We ran vdW-DF2 on hexagonal potassium antimonide and found that its volume is 44 Å³/atom. Experimentally, it has a volume of 42.02 Å³/atom (diffraction).

When VCrH in Cm, No. 8 (+4.5% biaxial strain in the (001) plane) is calculated with PW91, the density of states within about 0.2 eV of the Fermi level is 0.640 states/eV per atom and the mean Fermi velocity is 2.960 10⁵ m/s.

When CuSiP₂ in I4̄2d, No. 122 (+2.4% biaxial strain in the (001) plane, other dimensions held) is calculated with PET-OMat-S (machine-learned potential), the energy relative to the unstrained cell is 12.02 meV/atom and the mean in-plane stress, positive in tension is 4.226 GPa.

When ordered InP₀.₅As₀.₅ in P3m1, No. 156 (+3% biaxial strain in the (0001) plane, other dimensions held) is calculated with GFN1-xTB (tight binding) (remark: without LO-TO splitting), the highest zone-center phonon is 321 cm-1.

We ran PET-OMat-S (machine-learned potential) on NaVO₂ in C2/m, No. 12 (+2.4% biaxial strain in the (100) plane, other dimensions held) and found that its energy relative to the unstrained cell is 9.238 meV/atom and its mean in-plane stress, positive in tension is 5.324 GPa.

We ran PBE on AgInBi₂ in Immm, No. 71 (+1% biaxial strain in the (001) plane) and found that its volume is 29 Å³/atom.

When SnPb₅Si₂ in P3m1, No. 156 (at 6 GPa) is calculated with PET-MAD-S 1.6 (machine-learned potential), the volume is 31 Å³/atom.

We ran MS2 on a sheet of GeSSe (remark: doubtful) and found that its electron affinity is 5.8 eV.

We ran r2SCAN+D3(BJ)-ATM on SrCaHf2O6 in Cmmm and found that its shear modulus (Hill average) is 106.2 GPa, its Young's modulus (Hill average) is 263.3 GPa, its Poisson's ratio (Hill average) is 0.240, its longitudinal speed of sound in a polycrystal is 6.534 km/s and its transverse speed of sound in a polycrystal is 3.823 km/s.

We ran PBEsol on silver metasilicate in Cmcm, No. 63 and found that its electron effective mass is 0.64 m_e.

We ran HSE06 on a sheet of CdZnCl4 (+0.5% biaxial strain in its plane) and found that its calculated smallest direct gap is 5.474 eV.

When Ba₂SrTi₃O₉ in P4mm, No. 99 is calculated with MACE-MPA-0 (machine-learned potential), the volume is 13 Å³/atom.

When PbAl₂HfO₆ in I4̄2m, No. 121 is calculated with PBE, the hole mass (harmonic mean over directions) is 0.756 m_e.

We ran SevenNet-0 (machine-learned potential) on ordered Al₀.₇₅Ga₀.₂₅H₃ in R3̄m, No. 166 and found that its volume is 12 Å³/atom.

When ordered WS₀.₂₅Se₁.₇₅ in Cm, No. 8 (+3% uniaxial strain along [100]) is calculated with r2SCAN+rVV10, the volume is 21 Å³/atom.

We ran r2SCAN on Mo₂Pt₃ in P3̄m1, No. 164 and found that its density of states within about 0.2 eV of the Fermi level is 1.156 states/eV per atom.